DFT results

At the HSE06 level, Mg1 S2 Zn1 (I-42d, tetragonal) (ε_[110] = +3%, uniaxial) (remark: without LO-TO splitting) shows a top zone-centre optical mode of 342 cm⁻¹.
At the HSE06 level, Ni1 Sn1 (P63/mmc, hexagonal) (remark: without LO-TO splitting) shows a top zone-centre optical mode of 264 cm⁻¹.
At the HSE06 level, BeHg4S4Te (R3m) (remark: without LO-TO splitting) shows a top zone-centre optical mode of 621 cm⁻¹.
According to r2SCAN, HfZr3Zn4 (Im-3m) (remark: without LO-TO splitting) has a top zone-centre optical mode of 258 cm⁻¹.
At the MACE-MPA-0 (machine-learned potential) level, LiZnPO4 (I-4) (remark: without LO-TO splitting) shows a top zone-centre optical mode of 950 cm⁻¹.
According to PBEsol, Cu2 Mg1 Y1 (Fm-3m, cubic) (remark: without LO-TO splitting) has a top zone-centre optical mode of 239 cm⁻¹.
According to MACE-MPA-0 (machine-learned potential), Fe2CoNiPd4P4 (I-42m) (+6.75% shear strain between [100] and [001]) (remark: without LO-TO splitting) has a top zone-centre optical mode of 394 cm⁻¹.
According to rVV10, Hf1 Se5 Sn2 Te1 (Cm, monoclinic) (in the HfPt2Se5Te lattice) (remark: without LO-TO splitting) has a top zone-centre optical mode of 227 cm⁻¹.
According to r2SCAN, Mg1 O5 Ti2 (Cmcm, orthorhombic) (in the MgCr2O5 lattice) (remark: without LO-TO splitting) has a top zone-centre optical mode of 746 cm⁻¹. Experiment gives Mg1 O5 Ti2 (Cmcm) a highest zone-centre phonon of 784 cm⁻¹ (at room temperature, by Raman spectroscopy, on a powder).
At the HISS level, β-CoGa (remark: without LO-TO splitting) shows a top zone-centre optical mode of 250 cm⁻¹.
At the r2SCAN level, Br3 Cl1 Rb4 (Pm-3m, cubic) (ε_[110] = -2.4%, uniaxial) (remark: without LO-TO splitting) shows a top zone-centre optical mode of 103 cm⁻¹.
At the SevenNet-0 (machine-learned potential) level, Ag1 Au1 Ba2 Sb2 (Pc, monoclinic) (under uniaxial strain of +1% in the [100] direction, other dimensions fixed) (remark: without LO-TO splitting) shows a top zone-centre optical mode of 130 cm⁻¹.
According to r2SCAN, Cu1 Ni1 O2 (C2/m, monoclinic) (remark: doubtful; without LO-TO splitting) has a top zone-centre optical mode of 546 cm⁻¹.
At the r²SCAN+rVV10 level, Cr1 F6 Ge1 In1 (P3, trigonal) (under uniaxial strain of +1.5% in the [11-20] direction, other dimensions fixed) (remark: without LO-TO splitting) shows a top zone-centre optical mode of 572 cm⁻¹.
At the PET-OMAD-S (machine-learned potential) level, C1 Lu3 Tl1 (Pm-3m, cubic) (in the La3TlC lattice) (remark: without LO-TO splitting) shows a top zone-centre optical mode of 227 cm⁻¹.
According to r2SCAN, RbLi2YCl6 (R-3) (remark: without LO-TO splitting) has a top zone-centre optical mode of 320 cm⁻¹.